Computed values

[Boltzmann equation in r²SCAN, with Tl's mass set to 85.5] rhombohedral O₁₂Tl₃TmU₃ (R3̄m), temperature: 300, mass of: Tl, mass: 85.5: share of κ_lat due to interband phonon tunnelling at room temperature (r2SCAN, Boltzmann equation, mass substitution on one element) = 17 %, four-phonon contribution to the total scattering rate of heat-carrying phonons at room temperature with one element's mass modified (BTE, r2SCAN) = 13 %, Λ50 at room temperature (phonon BTE, r2SCAN, mass of one element changed) = 9.8 nm
[DFT (PBEsol)] hexagonal IrLa₃Pt₂Sn₃ (P6̄2m): ω_log = 11.5 meV, λ × mean-squared phonon energy = 36 meV²
[r²SCAN+rVV10] CsCuCd3S4 (P3m1): formation energy per atom = -0.78 eV atom⁻¹
[r²SCAN+rVV10] orthorhombic GaPtSc (Pnma): formation energy per atom = -1.15 eV atom⁻¹
[Boltzmann equation in r²SCAN] trigonal As₂Li₃Y (P3̄m1): relative coherence contribution to the lattice thermal conductivity at room temperature (BTE, r2SCAN) = 4 %, direction-averaged lattice contribution to the thermal conductivity at room temperature from Boltzmann transport theory at the r2SCAN level = 4.64 W/mK, κph anisotropy ratio (max/min, 300 K, r2SCAN-BTE) = 1.13, lattice thermal conductivity along the least conductive direction at room temperature (BTE, r2SCAN) = 4.28 W/mK, ⟨Γ/ω⟩ (phonon BTE, r2SCAN, 300 K) = 2.1 %, lattice thermal conductivity κL at room temperature with 50 nm grains (r2SCAN) = 3.0 W/mK
[Boltzmann equation in PET-MAD (on a structure that the potential relaxed and DFT didn't)] H-LaBO3 (P21/m), temperature: 300: isotropic average of the lattice thermal conductivity κl at room temperature from MLP-based BTE calculations = 1.90 W/mK, lattice thermal conductivity along the most conductive direction at room temperature from the Boltzmann transport equation with a machine-learned potential = 2.60 W/mK, lowest directional lattice thermal conductivity at room temperature from the Boltzmann transport equation with a machine-learning interatomic potential = 1.30 W/mK, κL anisotropy (max/min) at room temperature from the phonon BTE with an ML potential = 2.06, mean phonon thermal conductivity κph at room temperature for isotopically pure material (Boltzmann transport, machine-learned force field) = 2.00 W/mK, mean ratio of phonon linewidth to phonon frequency at room temperature from the Boltzmann equation with MLIP force constants = 7.7 %
[DFT (r2SCAN)] orthorhombic Ga₂O₃ (Pmn2₁): mean atomic volume = 11.0 Å3/atom; vs expt.: Ga2O3 (C2/m): volume 10.44 Å³/atom (273 K, diffraction)
[the Bethe-Salpeter equation (on r²SCAN's bands, from G0W0's gap)] triclinic BaGeO₃ (P1̄), gap: G0W0: calculated optical gap (first bright exciton, based on the G₀W₀ band gap) = 5.73 eV
[isotropic Eliashberg theory in PBEsol] hexagonal Au₃Rb₂Te₃ (P6̄2m): superconducting Tc within the isotropic approximation to Eliashberg theory = 0.0 K
[DFT (r2SCAN)] phenacite (Be₂O₄Si): mass density = 2.97 g cm⁻³, ΔE vs. competing phases = -14 meV atom⁻¹; vs expt.: density 3 g/cm³ (phenazite, 298 K)
[a learned potential, on a structure that the potential relaxed and DFT didn't] orthorhombic Ba₂MgMoN₄ (Pca2₁): volume after relaxation with a machine-learning interatomic potential instead of DFT = 17.18 Å3/atom, formation energy from a machine-learning potential on its own relaxed structure without DFT relaxation = -0.859 eV atom⁻¹, MLIP energy above competing phases (MLIP-relaxed structure, no DFT relaxation) = 56 meV atom⁻¹
[r²SCAN+rVV10 with independent particles and r²SCAN+rVV10's gap, where absorption reaches 1 per μm] vacancy-ordered double perovskite Rb2PtBr6 (Fm-3m) (remark: by direct transitions alone, 0.66 eV above the indirect gap): photon energy at α = 1 × 10⁴ cm⁻¹ = 1.96 eV
[DFT (r2SCAN)] rhombohedral Lu₃N₅Ta₂ (R3̄m): formation energy per atom = -1.78 eV atom⁻¹
[DFT (r2SCAN)] monoclinic B₂₂Cu₁₄O₃₃Zn (Cm), wavelength: 633, thickness: 10: lowest of the three principal plasma energies = 0.00 eV, ratio of the two largest principal plasma energies (smaller/larger) = 0.99, width of the transparency window above the lowest plasmon = 0.00 eV, optical reflectivity at a wavelength of 633 nm = 42 %, LSPR quality factor −ε′/ε″ (λ = 633 nm) = 0.32, color coordinate L* = 68
[r²SCAN, for the best-conducting or the mean polarisation] cubic Pt₂ScTi (Fm3̄m) (remark: above a zero of ε1 at 2.43 eV that is too damped to count): energy ħω_pl of the lowest plasma resonance (highest-conductivity or mean polarisation) = 12.18 eV
[DFT (r2SCAN)] cubic CuTe (F4̄3m): formation energy per atom = -0.06 eV atom⁻¹; vs expt.: CuTe (Pmmn): formation enthalpy -6 kcal/mol (298 K)
[HISS] rutile SnO2 (P42/mnm): band gap calculated with HISS = 4.02 eV, calculated excess of the smallest direct bandgap over the fundamental bandgap at the HISS level = 0.00 eV; vs expt.: band gap 3.8 eV (rutile, powder, UV-vis-NIR diffuse reflectance)
[DFT (r2SCAN)] Cs3Na2TaO5 (P-1): mean atomic volume = 19.2 Å3/atom
[DFT (r2SCAN)] tetragonal LuPd₂Si₂ (I4/mmm): r2SCAN electron-phonon resistivity at room temperature in the lowest-resistivity direction = 9.47 uOhm cm, ρ_max/ρ_min over crystal directions in r2SCAN = 2.38, phonon-limited resistivity at 77 K from the Ziman formula (r2SCAN) = 2.64 uOhm cm, r2SCAN relative temperature coefficient of the electron-phonon resistivity, d(ln ρ)/dT, at room temperature = 0.37 % per K, τ_Drude(300 K) = 10.0 fs, r2SCAN plasma frequency = 5.63 eV
[rev-vdW-DF2] orthorhombic HNa₃S (Cmcm): formation energy per atom = -0.71 eV atom⁻¹
[GW (G₀W₀@r²SCAN)] monoclinic Ba₂F₅NbO₂ (Cc): calculated VBM–CBM gap = 6.44 eV
[DFT (r2SCAN)] cubic BaBi₄La₃ (Pm3̄m): mean atomic volume = 38.7 Å3/atom
[r²SCAN, of the electrons alone, at long wavelengths] CaLa4Ti4O15 (P-3c1): real part of the refractive index = 2.347, birefringence Δn = 0.121
[DFT (r2SCAN)] orthorhombic Cs₂S₃Ti (Cmcm): ε_inf = 4.64, frequency of the lowest-lying optic mode at the zone centre = 40 1/cm, ω_max(Γ) with LO–TO splitting = 473 1/cm, mean polar phonon frequency = 108 1/cm